Simulation summary

Calculations on NbVAu₂ (P4/mmm) (+1.5% biaxial strain parallel to (110), zero out-of-plane strain) with DFT-PBEsol (remark: without LO-TO splitting) yield a highest optical phonon frequency at Γ of 200 1/cm.

With DFT-HSE06, we obtain for InAl3PSb3 (Pmm2) a compression modulus of 59 GPa.

With r2SCANh, we obtain for LiSiNO (R3m) a calculated smallest direct gap of 6.175 eV.

With DFT-HSE06, we obtain for NiAs-type TiAs (under an applied pressure of 2 GPa) a calculated energy gap of 0.00 eV.

With DFT-PBEsol, we obtain for LuInSe₂ (R3m) (+1% biaxial strain parallel to (0001), zero out-of-plane strain) a lowest zone-center optical phonon frequency (negative if imaginary) of 43.55 1/cm.

With DFT-HSE06, we obtain for Hf₂S (P6₃/mmc) (-1.5% isotropic strain within the (0001) plane) (remark: without LO-TO splitting) a highest optical phonon frequency at Γ of 330 1/cm.

Calculations on KYIn2I3Cl3 (P1) with DFT-PBEsol yield a compression modulus of 13 GPa.

With MACE-MPA-0 (machine-learned potential), we obtain for CaMg2Te3 (Immm) a Voigt–Reuss–Hill shear modulus of 24.19 GPa, an isotropic Young's modulus in the Voigt–Reuss–Hill (VRH) scheme of 60.76 GPa, a polycrystalline Poisson's ratio ν (Hill average) of 0.256, an isotropic aggregate VP of 4.032 km/s, a vt (polycrystal) of 2.310 km/s and a Debye temperature from elastic constants of 249.3 K.

With DFT (LDA), we obtain for GaAl5As6 (Pmm2) a calculated smallest direct gap of 1.301 eV.

Calculations on ordered W₀.₅Mo₀.₅Si (P2₁/m) with HSE12s yield a volume of 13.8 A^3/atom.

With MACE-MPA-0 (machine-learned potential), we obtain for BaMgZn₂Al₂ (P3̄m1) a C44 of 16.83 GPa, a polycrystalline Poisson's ratio ν (Hill average) of 0.273, an isotropic aggregate VP of 4.148 km/s, a vt (polycrystal) of 2.317 km/s and a Debye temperature from elastic constants of 269.3 K.

With MACE-MPA-0 (machine-learned potential), we obtain for IrGe (P2₁3) an isotropic aggregate VP of 4.311 km/s, a vt (polycrystal) of 1.798 km/s and a Debye temperature from elastic constants of 247.4 K. In the lab, IrGe (orthorhombic MnP-type, Pnma) shows a Debye temperature of 158 K (ceramic, calorimetric, low-temperature specific heat fit below 6 K).